HfZrTiRuN₄ (space group P2/m), +4.5% biaxial strain in the (001) plane by PET-OMAD-S (machine-learned potential) → mean atomic volume 10.8 Å³ per atom
ScCr2AlO6 (space group R3) by GGA-PBEsol → formation energy -2.63 eV/atom
Rh₂Sn₃Pb (space group Fmm2) by GGA-PBEsol → frequency of the lowest Γ-point optical mode (negative values denote imaginary frequencies) 83.91 cm-1
TaZnAl₂ (space group I4̄m2) by GGA-PBEsol → frequency of the lowest Γ-point optical mode (negative values denote imaginary frequencies) 134.4 cm-1
MgSnS₂ (space group P4/nmm), on the lattice of MgSnSe2 by SOGGA → calculated minimum vertical band gap 0.748 eV
In₄Bi₃Sb (space group I4mm) by r2SCAN meta-GGA (remark: doubtful: it relaxed to a cell whose proportions differ from the given one's by over 8%) → mean atomic volume 31.3 Å³ per atom
Sn₂Ge₅Te₇ (space group R3̄m), +2% uniaxial strain along [0001] by PET-OMAD-S (machine-learned potential) → elastic strain energy 1.461 meV/atom, applied uniaxial stress (σ > 0 for tension) 0.874 GPa
RbCaVI₂Cl₄ (space group C2), spins ferromagnetic by WC (remark: doubtful: it includes the strain energy of another functional's geometry) → formation energy -1.89 eV/atom
ordered Cd₀.₂Zn₀.₈S₀.₄Se₀.₆ (space group R3m), -1.2% biaxial strain in the (0001) plane by GGA-PBEsol → electron effective mass 0.11 mₑ
RbAlSe₂O₈ (space group P3̄m1), at 4 GPa by HSE06+BSE → lowest direct exciton binding energy 1.544 eV, BSE refractive index at 589 nm 1.728
C₁₄H₁₂Cl₆Si₂ (space group P1̄), at 1 GPa by HSE06+D3 → maximum first-shell H–neighbour separation r_max 1.096 Å, volumetric change -7.953 %
cesium vanadium trichloride (CsVCl₃) (space group P6₃/mmc), +1.5% biaxial strain in the (0001) plane by PBEsol+DMFT → calculated band gap 2.46 eV
Hg₂Tl₄SeO (space group P2/m) by PBEsol+D3 (remark: doubtful: it includes the strain energy of another functional's geometry) → formation energy -0.25 eV/atom
WTiO₄ (space group I4₁md) by PBEsol+DMFT → maximum long-time d-shell magnetic moment in the paramagnetic phase 0.073 Bohr magnetons, largest equal-time local magnetic moment of any d shell 1.220 Bohr magnetons, mass enhancement factor 1.054
calcium hafnate (CaHfO₃) (space group P6₃/mmc) by SevenNet-0 (machine-learned potential) → mean atomic volume 14.4 Å³ per atom
Hf₄CO (space group Pmm2) by GGA-PBEsol → density of states within about 0.4 eV of the Fermi energy 0.446 states/eV per atom, total-energy difference E − E(ordered I41md) 9.779 meV/atom
KAcCl4 (space group P4/mmm) by r2SCAN meta-GGA → mean atomic volume 30.6 Å³ per atom
Mn₂Pt₃Zn (space group P3̄m1) by BEEF-vdW (remark: not the ground state) → formation energy -0.43 eV/atom
HfTa4C3N (space group Cm), +0.5% uniaxial strain along [100] by GGA-PBEsol → density of states within about 0.2 eV of the Fermi energy 0.426 states/eV per atom, elastic strain energy 0.348 meV/atom, applied uniaxial stress (σ > 0 for tension) 1.941 GPa
Zn₃P₂O₈ (space group P1̄), -0.75% uniaxial strain along [010] by r2SCAN+D4 → hole effective mass (harmonic mean over directions) 1.688 mₑ, elastic strain energy 0.147 meV/atom, applied uniaxial stress (σ > 0 for tension) -0.589 GPa
Ba₅As₂OSe (space group P4/mmm) by SevenNet-0 (machine-learned potential) → frequency of the lowest Γ-point optical mode (negative values denote imaginary frequencies) -96.06 cm-1
MnCu5P (space group P4/mmm) by HSE06 hybrid DFT → density of states within about 0.2 eV of the Fermi energy 0.246 states/eV per atom, electron spin polarization in an energy window around EF -0.83 %, largest local magnetic moment (spin contribution) 4.331 Bohr magnetons
keatite (silica), -1.5% uniaxial strain along [001] by non-SCC DFTB (tight binding) → mean atomic volume 13.3 Å³ per atom [measured: unstrained SiO2 (P41212): volume = 13.34 Å³/atom (diffraction)]
AgHgSI (space group Pmma) by DFT-LDA → electron effective mass 0.23 mₑ
PbS2 (space group P4/nmm) by GGA-PBEsol (remark: without LO-TO splitting) → top zone-centre optical mode 207 cm-1
L10 FeNi (space group P4/mmm), at 4 GPa by r2SCAN meta-GGA → density of states within about 0.2 eV of the Fermi energy 0.579 states/eV per atom, average electron speed at the Fermi level 5.325 10⁵ m/s, electron spin polarization in an energy window around EF -54.67 %, largest local magnetic moment (spin contribution) 2.866 Bohr magnetons [measured: Fe0.5Ni0.5 (alloy, Fm-3m) at ambient pressure: ordered moment = 2.6 μB (for Fe, neutron diffraction and magnetometry)]
ordered Ta₀.₅Nb₀.₅Si (space group R3̄m) by r2SCAN meta-GGA → mean atomic volume 16.9 Å³ per atom
Ta₂WGe₂ (space group P4/mbm) by PET-OMat-S (machine-learned potential) → shear modulus (VRH average) 78.89 GPa, isotropic Young's modulus in the Voigt–Reuss–Hill (VRH) scheme 208.2 GPa, C11 283.9 GPa, C12 161.3 GPa, C13 152.3 GPa, C33 239.8 GPa
B2PAs (space group I-42d) by HSE06 hybrid DFT → mean atomic volume 12.5 Å³ per atom
C₄H₂₄Cl₂N₈NiO₈Te₄ (space group P1̄) by rVV10 → shear modulus (VRH average) 10.37 GPa, isotropic Young's modulus in the Voigt–Reuss–Hill (VRH) scheme 25.88 GPa, largest local magnetic moment (spin contribution) 0.745 Bohr magnetons, Voigt-Reuss-Hill Poisson ratio ν_VRH 0.248
Cr₂Mn (space group C2/m), -1.5% biaxial strain in the (010) plane by r2SCAN meta-GGA → maximum first-shell Cr–neighbour separation r_max 2.420 Å, ε⊥ (normal to the (010) plane) 1.073 %
Sc₄Ag₂ZnAl (space group R3̄m) by r2SCAN meta-GGA → formation energy -0.37 eV/atom